compound, symmetry, system, theory, result, lab value
Ca4RhIn, "F-43m, #216", spin-orbit: if heavy, r²SCAN, "r2SCAN resistivity of a square wire of width 8 nm at 300 K, including any spin-orbit correction 130.8 uOhm cm", -
AgScS2, R3m, -, r²SCAN, formation energy per atom -1.43 eV/atom, -
CuAsO4, "C2/c, #15", -, r2SCAN+U, volume per atom 13.5 Å³ per atom, -
LaAg4Si2(041) surface, "Cmmm, #65", -, r²SCAN, work function Φ 3.82 eV, -
Ba4BiS2(011) surface, "Cmcm, #63", -, r²SCAN, work function Φ 2.13 eV, -
Zr3RhO, "Cmcm, #63", -, r2SCAN+rVV10, formation energy per atom -1.57 eV/atom, -
LaZn2, "Imma, #74", -, r²SCAN, volume per atom 22.1 Å³ per atom, volume = 23.00 Å³/atom (diffraction)
DyZr3Ir2, Pmc21, -, r²SCAN, formation energy per atom -0.79 eV/atom, -
Sr2In3, Fdd2, -, "r2SCAN, from the Fermi surface", ⟨ħω_p⟩ 2.71 eV, -
Zn2GeO4, Imma, -, HSE06, formation energy per atom -1.62 eV/atom, -
Ag2CdGeS4, "Pmn21, #31", -, r2SCAN+rVV10, "aa component of the lattice thermal conductivity tensor at 300 K (BTE with r2SCAN force constants) 0.73 W/mK; b-axis lattice thermal conductivity at 300 K from the Boltzmann transport equation with r2SCAN 0.43 W/mK; lattice contribution to the c-axis thermal conductivity at 300 K from Boltzmann transport theory at the r2SCAN level 0.61 W/mK; Λ at κ_cum/κL = 0.5 (r2SCAN phonon BTE, 300 K) 12.6 nm; Tr(κL)/3 of the isotopically pure material at 300 K (BTE, r2SCAN functional) 0.60 W/mK; proportion of heat-carrying phonon scattering due to four-phonon interactions in an r2SCAN BTE calculation at 300 K 29.0 %", -
shortite Na2Ca2(CO3)3, -, start: r²SCAN, G0W0@r2SCAN, minimum direct G0W0 band gap (r2SCAN starting point) 8.23 eV; lowest direct bandgap relative to the fundamental bandgap (one-shot GW from r2SCAN) 0.00 eV, "optical gap = 6.05 eV (powder, UV cutoff edge in diffuse reflectance)"
Ca3ZnO4, R-3c, -, TASK, calculated Eg^dir − Eg (TASK) 0.00 eV, -
Ta3N, "P6322, #182", -, r²SCAN, total magnetic moment per atom 0.00 Bohr magnetons per atom, -
Sc4GaTe, "Pnma, #62", -, r²SCAN, calculated band gap 0.00 eV, -
chlorine, "Cmce, #64", -, rev-vdW-DF2, volumetric mass density 2.28 g/cm^3; signed distance to the hull of all other phases (positive above) -205 meV per atom, "density = 2.038 g/cm³ (solid, solid at melting point)"
Mg2TeSe, "R3m, #160", -, "derived from AMSET without the carriers' screening of phonons (r2SCAN's bands fitted to HSE06's, with spin-orbit coupling), and from the phonons' Boltzmann equation (r2SCAN+rVV10)", "dimensionless figure of merit at 600 K, optimized over hole concentration, with the phonon thermal conductivity scaled from 300 K 0.0448", -
holmium nickelate perovskite, "Pnma, #62", -, r²SCAN, attenuation length at a wavelength of 30.4 nm from time-dependent DFT 9.2 nm; attenuation length at a wavelength of 58.4 nm from time-dependent DFT 6.9 nm; TD-DFT reflectivity R at λ = 30.4 nm 3.7 %; TD-DFT reflectivity R at λ = 58.4 nm 10.6 %, -
hexagonal InGaO3, "P63/mmc, #194", -, r2SCAN+rVV10, formation energy per atom -2.03 eV/atom, -
Re3Fe13, "Amm2, #38", -, r2SCAN+DMFT at 600 K with a fixed double counting, "change in resistivity ρ on lowering the assumed scattering rate from Γ to Γ/10 11 %; paramagnetic PF (DMFT, 600 K) 0.1 μW/(cm K²); κel (DMFT, PM phase, T = 600 K) 20.6 W/mK", -
Sc2GeP(111) surface, "Cmcm, #63", -, r²SCAN, surface formation energy 0.91 J/m², -
CdGaSbTe, "R3m, #160", -, r²SCAN, volumetric mass density 5.62 g/cm^3; signed distance to the hull of all other phases (positive above) 44 meV per atom; cohesive energy Ec 2.54 eV/atom, -
normal spinel magnesium aluminate, -, -, DD-RSH-CAM, calculated excess of the smallest direct bandgap over the fundamental bandgap at the DD-RSH-CAM level 0.00 eV, -
tetragonal thallium indium ditelluride, -, -, HSE06, HSE06 Fermi surface complexity factor for electrons 1.9; HSE06 electron effective mass along the lightest direction 0.49 m₀; HSE06 conduction-band effective mass in the heavy-mass direction 0.79 m₀; smallest HSE06 direct gap between the first and second conduction bands near the band edge 0.85 eV; assured electron Fermi-surface complexity factor Nv*K* at the HSE06 level 1.7; assured electron density-of-states effective mass (HSE06) 0.57 m₀, -